Computed values

According to optB88-vdW, Sn substituting for Ge in HfRh6Ge3P (space group P-6m2) (1 in 9) (remark: doubtful: it includes the strain energy of another functional's geometry) has a ΔE$_{sub}$ of 0.92 eV. According to BEEF-vdW, $\mathrm{In_{Ga}}$ (4-fold site) in Ga$_{3}$GeSr$_{2}$Zn$_{4}$ (space group C222, No. 21) (1/9 substitution) has a density of states within about 0.4 eV of the Fermi energy of 0.360 states/eV per atom. At the SCAN+rVV10 level, a (100) surface slab of CaNNiP (~7 Å thick, indexed on the ordered crystal's axes, outermost Ca replaced by Pb) shows an E$_{vac}$ − E$_{F}$ of 3.60 eV. According to r2SCAN+D3(BJ)+SOC, a (110)-oriented surface of CuHfTi (space group I4mm, No. 107) (10.7 Å thin film) has a density of states within about 0.2 eV of the Fermi energy of 1.010 states/eV per atom. At the r2SCAN level, $\mathrm{K_{La}}$ (6-fold site) in La$_{4}$O$_{12}$Ti$_{3}$ (space group R-3, No. 148) (1/8 substitution) shows a theoretical largest spacing between adjacent energy levels near the Fermi level of 3.157 eV and a theoretical energy gap between occupied and unoccupied states of 0.000 eV. Measurements on undoped La4O12Ti3 (R-3) find a band gap of 3.9 eV (powder, diffuse reflectance). At the rev-vdW-DF2 level, $\mathrm{Mn_{Ru}}$ in H$_{4}$Mg$_{2}$Ru (space group Cmcm, No. 63) (1/8 substitution) shows a total magnetic moment per cell of 1 μ_B and a largest single-site spin moment (m$_{max}$) of 0.961 μ_B. According to HSE06, a (001)-oriented surface of GeNiV (space group P2$_{1}$/m, No. 11) (20.1 Å thin film) has an E$_{vac}$ − E$_{F}$ of 4.13 eV. At the PBEsol level, a (100) film of Rb3NiO2 (about 9 Å thick, with Cs for the outermost Rb) shows a mean nearest-neighbour (NN) spacing of 2.188 Å, a distance between the outermost atomic planes of 7.341 Å and a substituent–host NN distance in the slab of 2.600 Å.